DFT results

## Ba1 Li4 Mg2 in I4/mmm, No. 139
r2SCAN+rVV10 results
cell volume per atom: 26 Å³/atom

## As1 N3 Th3 in R3m, No. 160
hybrid DFT (HSE06) results
cell volume per atom: 19 Å³/atom

## Cu2 Gd3 Sb4 Zn1 in I-42d, No. 122
DFT (r2SCAN) results
cell volume per atom: 23 Å³/atom

## Ag2 Cu1 Rb1 Te2 in C2/m, No. 12
r2SCAN+rVV10 results
cell volume per atom: 27 Å³/atom

## Bi3 O32 V16 in P1, No. 1
r2SCAN+U results
cell volume per atom: 11 Å³/atom

## In4 Mg7 in P-6m2, No. 187
DFT (r2SCAN) results
cell volume per atom: 23 Å³/atom

## Ca8 Fe6 O48 Si16 Sn1 Zn1 in C2, No. 5
r2SCAN+U results
cell volume per atom: 12 Å³/atom

## barium disilicate (BaSi₂O₅) in Pnma, No. 62
DFT (r2SCAN) results
cell volume per atom: 15 Å³/atom
experimental value: volume = 15.05 Å³/atom (diffraction)

## Be1 Nb48 Si15 in P1, No. 1
DFT (r2SCAN) results
cell volume per atom: 17 Å³/atom

## Ni8 O32 Rh15 V1 in Cm, No. 8
r2SCAN+U results
cell volume per atom: 11 Å³/atom

## As1 Cu1 Ga2 Se2 in I-4m2, No. 119
r2SCAN+rVV10 results
cell volume per atom: 22 Å³/atom

## manganese selenite (MnSeO₃) in Pnma, No. 62
r2SCAN+rVV10 results
cell volume per atom: 12 Å³/atom
experimental value: volume = 12.33 Å³/atom (diffraction)

## AlSiCN in Pmc21
r2SCAN+rVV10 results
cell volume per atom: 10 Å³/atom

## Mg3 Pt12 Ta1 in P4/mmm, No. 123
DFT (r2SCAN) results
cell volume per atom: 15 Å³/atom

## Ce2 Ni1 Rh3 in R-3m, No. 166
r2SCAN+rVV10 results
cell volume per atom: 17 Å³/atom

## orthorhombic NaTaO3 in Pnma, no spin
DFT (r2SCAN) results
cell volume per atom: 12 Å³/atom
experimental value: NaTaO3 (Pnma): volume = 12.54 Å³/atom (diffraction)